Computed values

Li₅TaO₅ (C2/m), +1.6% axial strain along [100] at fixed cross-section by optB88-vdW → calculated band gap 3.7 eV
Cd₂ZnSe₃ (I-4m2), under biaxial strain of -2% in the (001) plane by PBE → calculated band gap 0.6 eV [experiment: unstrained Cd2ZnSe3 (alloy, P63mc): band gap = 1.99 eV (295 K, photoluminescence)]